Calculated properties

* Lu2Nb2O5S3 (space group #1): DFT-PBEsol formation energy -2.4 eV atom⁻¹
* Y2Ir2Ga (space group Immm): DFT (r2SCAN) mean atomic volume 20 Å^3/atom
* lanthanum lutetium oxide (space group #62), under uniaxial strain of -1% in the [100] direction: DFT (r2SCAN) computed band-gap energy 4.6 eV; vs lab value: LaLuO3 (Pnma): optical gap = 5.6 eV (at an unstated temperature, on a single crystal)
* Ta10MoW (space group C2/m), -0.75% biaxial strain in the (001) plane: hybrid DFT (HSE06) near-Fermi-level density of states (DOS, window half-width ≈ 0.4 eV) 0.899 states/eV per atom, E_strain 1.697 meV/atom, direction-averaged in-plane stress σ_ip (positive for tension) -2.118 GPa
* Ag2AuY3 (space group #164): hybrid DFT (HSE06) elastic constant C33 120.9 GPa, elastic constant C44 30.50 GPa, Poisson's ratio (Voigt–Reuss–Hill average) 0.313, longitudinal wave speed c_L in a polycrystal 3.846 km/s, transverse acoustic velocity v_T in polycrystalline form 2.008 km/s, Debye temperature derived from elastic moduli 232.5 K
* Al2VZr (space group #139): OFR2 near-Fermi-level density of states (DOS, window half-width ≈ 0.2 eV) 0.561 states/eV per atom, Fermi-surface average of v_F 4.066 10⁵ m/s
* Al2Cs2P2S (space group #12), (001) plane strained biaxially by -1%: PET-OMat-S (machine-learned potential) (remark: without LO-TO splitting) highest-frequency Γ mode without LO–TO splitting 430 cm^-1
* GeMoN4Na2 (space group #82), under uniaxial strain of +0.8% in the [001] direction: DFT (r2SCAN) a-axis length 5.219 angstrom, cell parameter along the c axis 8.323 angstrom, ρ 3.964 g/cm^3, average nearest-neighbour interatomic distance 2.000 angstrom, shortest Ge–neighbor distance in the first coordination shell 1.844 angstrom, maximum first-shell bond length around germanium 1.844 angstrom
* AuNi7 (space group #225): EAM (force field) (remark: without LO-TO splitting) highest-frequency Γ mode without LO–TO splitting 290 cm^-1
* NNbV (space group #129): DFT-PBEsol computed band-gap energy 0.0 eV
* ordered AlGaS2.5Se0.5 (space group #5): DFT-PBEsol transverse acoustic velocity v_T in polycrystalline form 3.220 km/s, Debye temperature derived from elastic moduli 408.6 K
* Co4GaTi (space group #216), in the unit cell of LuCo4Ga: DFT (r2SCAN) (remark: doubtful) average nearest-neighbour interatomic distance 2.560 angstrom, mean bond length between the Ti site and its 16 nearest neighbours 2.879 angstrom
* CuHfSc (space group #123): r2SCAN+rVV10 (remark: doubtful: the average over energy may be far from the value at the Fermi level itself, and can even change the other way) near-Fermi-level density of states (DOS, window half-width ≈ 0.2 eV) 1.379 states/eV per atom
* Al2N4ScY (space group #10), (001) plane strained biaxially by +3.6%: mBEEF computed smallest valence-to-conduction band gap at the same k-point 1.357 eV
* AsGa6P2Sb3 (space group #156), under uniaxial strain of +3.6% in the [0001] direction: DFT-PBEsol E_strain 11.29 meV/atom, σ_uniaxial (tensile > 0) 4.044 GPa
* Ag2AsN4P (space group #82): r2SCAN+D3(BJ)-ATM computed band-gap energy 1.7 eV
* SeTeTi (space group #164), in the unit cell of HfSeTe: r2SCAN+D3(BJ) (remark: doubtful) near-Fermi-level density of states (DOS, window half-width ≈ 0.2 eV) 0.450 states/eV per atom
* MgZnO2 (space group I41/amd), -2.25% biaxial strain in the (001) plane, other dimensions held: SCAN computed band-gap energy 2.6 eV; vs lab value: Mg0.5Zn0.5O (alloy): band gap = 4.5 eV (film)
* Y6Zn4GaSn (space group C2/m): DFT (r2SCAN) lowest Γ-point phonon frequency excluding acoustic modes (imaginary reported as negative) 64.43 cm^-1
* CsRbV2N4 (space group F-43m): DFT-PBEsol mean atomic volume 18 Å^3/atom
* AuInSb (space group #129): DFT-PBEsol ρ(300 K) 14 uOhm cm
* ordered Zr0.5Ti0.5Zn2 (space group #216), (001) plane strained biaxially by +2.25%: PET-OMat-S (machine-learned potential) E_strain 9.171 meV/atom, direction-averaged in-plane stress σ_ip (positive for tension) 3.889 GPa
* Al6As5P (space group #115): DFT (r2SCAN) computed smallest valence-to-conduction band gap at the same k-point 1.791 eV
* ordered In0.75Al0.25P0.5As0.5 (space group #5): rVV10 (remark: doubtful: it includes the strain energy of another functional's geometry) formation energy -0.3 eV atom⁻¹
* ordered CuTa0.75Nb0.25O3 (space group #5): PBEsol+U (remark: doubtful: it includes the strain energy of another functional's geometry) mixing enthalpy with respect to C2/m CuNbO3 and C2/m CuTaO3 1.065 meV/atom
* Co3IrTa2 (space group #166): DFT-PBEsol lowest Γ-point phonon frequency excluding acoustic modes (imaginary reported as negative) -71.13 cm^-1
* S10Sn3Zr2 (space group #164): HSE06+D3(BJ) computed band-gap energy 1.6 eV
* CN5Ta6 (space group #187): DFT (r2SCAN) mean atomic volume 11 Å^3/atom
* S3Se2Sn3Te (space group #8): HSE06+D3(BJ) mean atomic volume 24 Å^3/atom
* Ba2GaSi (space group #38): DFT (LDA) near-Fermi-level density of states (DOS, window half-width ≈ 0.2 eV) 0.814 states/eV per atom, Fermi-surface average of v_F 2.350 10⁵ m/s
* Na4KH5 (space group R-3m): r2SCAN+SOC hole conductivity effective mass (directional harmonic mean) 1.934 m₀
* Br6Ca2Pb (space group #12): rVV10 (remark: doubtful) hole conductivity effective mass (directional harmonic mean) 1.395 m₀